* rubidium strontium bromide RbSrBr3 (space group Pnma): r2SCAN enthalpy of formation -2.26 eV/atom
* nickel cobalt fluoride NiCoF6 (space group P-1): r²SCAN+U enthalpy of formation -1.99 eV/atom
* LiAl7Si2N10 (space group Pca21): r2SCAN enthalpy of formation -1.52 eV/atom
* Sc4Pt3 intermetallic (space group P4/mmm): r2SCAN enthalpy of formation -1.11 eV/atom
* sodium platinum boride NaPtB (space group P213): r2SCAN enthalpy of formation -0.24 eV/atom
* TaPt (space group P4/mmm): PBEsol enthalpy of formation -0.67 eV/atom
* NiHg3In intermetallic (space group R-3m): r2SCAN enthalpy of formation -0.03 eV/atom
* AlBO3 (space group R-3c): r2SCAN enthalpy of formation -1.96 eV/atom
* yttrium iridium germanide Y3Ir2Ge3 (space group Cmcm): r2SCAN enthalpy of formation -1.02 eV/atom
* copper aluminum telluride CuAlTe2 (space group P-4m2): r2SCAN enthalpy of formation -0.42 eV/atom
* Ag3AuO2 (space group R-3m): r2SCAN enthalpy of formation -0.13 eV/atom
* CuAsTe (space group P21/m): rev-vdW-DF2 enthalpy of formation 0.02 eV/atom
* Pb2B2O5 (space group C2/c): r2SCAN enthalpy of formation -1.83 eV/atom
* tungsten tin boride W4SnB2 (space group I4/mcm): r2SCAN enthalpy of formation 0.40 eV/atom
* LiZrRuSn intermetallic (space group F-43m): r2SCAN enthalpy of formation -0.52 eV/atom
* cesium mercury phosphide CsHg4P3 (space group P4/mmm): r2SCAN enthalpy of formation 0.07 eV/atom
* potassium calcium iridium hydride KCaIrH6 (space group P3m1): r2SCAN enthalpy of formation -0.56 eV/atom
* silver bromide AgBr (space group P4/nmm): HSE06+D3 enthalpy of formation -0.38 eV/atom; vs experiment: AgBr (Fm-3m): formation enthalpy -23.78 kcal/mol (298.15 K)
* cesium cobalt arsenide CsCo2As2 (space group I4/mmm): r2SCAN enthalpy of formation -0.37 eV/atom
* iridium phosphide IrP2 (space group Pa-3): r2SCAN enthalpy of formation -0.61 eV/atom
* CsRbBr4Cl2 (space group Pmn21): r²SCAN+rVV10 enthalpy of formation -1.21 eV/atom
* CuSn intermetallic (space group P6/mmm): PBE enthalpy of formation 0.07 eV/atom
* radium palladium arsenide RaPdAs2 (space group Cmcm): r²SCAN+rVV10 enthalpy of formation -0.84 eV/atom
* Rh2CuSb (space group Fm-3m): r²SCAN+rVV10 enthalpy of formation -0.31 eV/atom
* α-GaO(OH) (space group Pnma): r²SCAN+rVV10 enthalpy of formation -1.78 eV/atom; vs experiment: formation enthalpy -705.1 kJ/mol (powder, from solubility measurements and heat-capacity entropy)
* TiO2 (space group Cmmm): r2SCAN enthalpy of formation -3.28 eV/atom; vs experiment: TiO2 (phase not stated): formation enthalpy -944.7 kJ/mol, or -3.264 eV/atom (298 K)
* K2PdP2 (space group P21/m), no spin: r²SCAN+rVV10 enthalpy of formation -0.44 eV/atom
* molybdenum boride Mo3B2 (space group P4/mbm): r2SCAN enthalpy of formation -0.40 eV/atom
* tetradymite-type Sb2Te2Se (space group R-3m): r²SCAN+rVV10 enthalpy of formation -0.20 eV/atom
* LaBeGeH (space group P3m1): HSE06 enthalpy of formation -0.77 eV/atom
* thallium barium oxide Tl2Ba2O3 (space group I213): r2SCAN enthalpy of formation -1.90 eV/atom
* magnesium nickel hydride Mg2NiH4 (space group I-42m): r2SCAN enthalpy of formation -0.26 eV/atom